Calculated properties

formula	symmetry	experiment	theory	remark	calculated bandgap [eV]
potassium lithium zinc sulfide K2Li2Zn3S5	I-4, No. 82	-	HSE	-	3.71
magnesium telluride MgTe	R-3, No. 148	MgTe (F-43m): band gap 3.5 eV (quoted in the Experimental column of Table 1)	HSE	-	3.31
ordered BaGe1.25Si0.75O5	P1, No. 1	-	HSE	-	5.57
KSrCaYTe4	P2/m	-	HSE	-	2.15
Co2GaAl	Fm-3m	-	HSE	-	0.00
LiSi4Te	P-3m1, No. 164	-	HSE	without spin-orbit coupling	0.10
BC8Li	C2/m, No. 12	-	r²SCAN	-	0.00
calcium copper zinc oxide Ca7CuZn8O16	P21, No. 4	-	r2SCANh	-	2.75